Benchmark for Sc3RhC4 (C2/m)

### Volume
| source | value | notes |
|---|---|---|
| GGA-PBE | 11.68 Å³/atom | calculated |
| r²SCAN | 11.59 Å³/atom | calculated |
| lab | 11.55 Å³/atom | diffraction |